formula, symmetry, system, functional, remark, result, experiment
Co6C13O12S2, Cc, -, r2SCAN+rVV10, -, magnetization M 0.00 μB/atom, -
NiCu15, P-6m2, interstitial Co, r2SCAN meta-GGA, -, relaxation volume Ω_rel of an interstitial cobalt atom 22.6 Å³; change in the cell's net magnetic moment due to a single cobalt interstitial 2.33 μB, -
HgGd₂(001) surface, "I4/mmm, No. 139", -, r2SCAN meta-GGA, -, vacuum work function 3.26 eV, -
γ-V₂CoO₆(120) surface, "P-1, No. 2", -, r2SCAN+U, perhaps lowered by a distortion, surface energy 0.69 J/m^2, -
α-NbO₂, "I4₁/a, No. 88", -, r2SCANh, -, atomic volume 11.7 Å³/atom, volume 11.72 Å³/atom (diffraction)
CoFeB(131) surface, "Fmmm, No. 69", -, r2SCAN meta-GGA, -, E_ads of COOH (r2SCAN) -1.48 eV; E_ads of HCOO (r2SCAN) -1.90 eV; r²SCAN relative adsorption energy ΔΔE_ads(COOH − HCOO) 0.421 eV, -
Rh₆CaGeP₃, "P-6m2, No. 187", -, r2SCAN meta-GGA, -, density ρ 8.61 g/cm3; energy relative to competing phases 44 meV/atom; crystal binding energy relative to isolated atoms 5.30 eV atom⁻¹; Fermi-level density of states 0.46 per eV per atom, -
InTlS₂-III, -, -, r2SCAN+rVV10, -, atomic volume 23.7 Å³/atom, volume 23.43 Å³/atom (diffraction)